Simulation summary

| formula | symmetry | case | method | remark | calculated band gap [eV] | measured |
|---|---|---|---|---|---|---|
| Ag3AsO4 | P-43n | +2% biaxial strain in the (001) plane | M06-SX | - | 1.53 | unstrained Ag3AsO4 (P-43n): band gap = 1.6 eV (powder) |
| Ru6NbTa3La2 | I4mm | - | r²SCAN | - | 0.00 | - |
| In3Ni2 | P-3m1 | - | LDA | - | 0.00 | - |
| Pb2CdS3 | Cmcm | - | TPSSh | - | 1.12 | - |
| Zn3MnO4 | P-43m | - | HSE06 | doubtful | 1.40 | - |
| Ga6N2P2SbAs | P1 | on the lattice of Al6N2P2SbAs | r²SCAN+SOC | - | 0.00 | - |
| CsBC | P6_3/mmc | - | HSE06 | - | 0.39 | - |
| Na2RbAs | Fm-3m | - | HSE06 | - | 1.11 | - |